First-principles data

orthorhombic Ni$_{3}$Co [Cmmm, No. 65], -1% isotropic strain within the (001) plane by GGA-PBEsol => net moment 0.91 μB per atom [experiment: unstrained Co0.25Ni0.75 (alloy, Fm-3m): saturation moment per atom = 0.89 μB]
thortveitite-type scandium disilicate by GGA-PBEsol => elastic Debye temperature 683.3 K
Cu3SSe2 [Cmcm] by MACE-MPA-0 (machine-learned potential) => shear modulus (Hill average) 21.78 GPa, Young's modulus (Hill average) 58.99 GPa, Poisson's ratio (Hill average) 0.354, longitudinal speed of sound in a polycrystal 4.184 km/s, transverse speed of sound in a polycrystal 1.987 km/s, elastic Debye temperature 249.0 K
WAsBr [P-6m2] by optB86b-vdW => energy of formation 0.03 eV per atom
trigonal ordered Sn$_{0.25}$Ge$_{0.375}$Si$_{0.375}$ [P3m1, No. 156] by r²SCAN => volume 24.6 Å³ per atom
Y6PbSn [P4/mmm] by DFT-LDA => volume 26.2 Å³ per atom
orthorhombic Pb$_{2}$Mg$_{2}$SeTe$_{3}$ [Fmm2, No. 42] by GGA-PBE => mean electron mass 0.45 electron masses
monoclinic Cu$_{5}$Pt [C2/m, No. 12], -0.5% uniaxial deformation along [001] by MEAM (force field) => volume 12.4 Å³ per atom
NiPtTe2 [P-3m1] by PET-OMat-S (machine-learned potential) => bulk modulus 103 GPa
orthorhombic VNbN$_{2}$ [Pmma, No. 51], +1% isotropic strain within the (010) plane by MACE-MPA-0 (machine-learned potential) => energy relative to the unstrained cell 2.940 meV/atom, mean in-plane stress, positive in tension 4.760 GPa
L12 NiPt3 [Pm-3m] by EAM (force field) => volume 13.9 Å³ per atom
orthorhombic Ta$_{2}$ZrHfSi$_{4}$ [Pmm2, No. 25] by MS2 => density of states within about 0.2 eV of the Fermi level 0.390 states/eV per atom
rhombohedral ordered Cd$_{0.5}$Zn$_{0.5}$Te [R3m, No. 160], -2% isotropic strain within the (0001) plane by PET-OMat-S (machine-learned potential) => energy relative to the unstrained cell 6.283 meV/atom, mean in-plane stress, positive in tension -1.579 GPa
AgIn [C2/m], +1.5% biaxial strain in the (001) plane by DFT-LDA => lowest optical phonon at the zone centre (negative if imaginary) 72.34 cm⁻¹
rhombohedral rubidium hexafluorobromate (RbBrF$_{6}$) [R-3, No. 148] by GGA-PBEsol (remark: without LO-TO splitting) => top optical phonon 554 cm⁻¹ [experiment: highest zone-centre phonon = 564 cm⁻¹ (powder, Raman spectroscopy at room temperature)]
Ti8C5 [R-3m], +1.5% biaxial strain in the (0001) plane by PET-MAD-S 1.6 (machine-learned potential) => energy relative to the unstrained cell 6.521 meV/atom, mean in-plane stress, positive in tension 5.616 GPa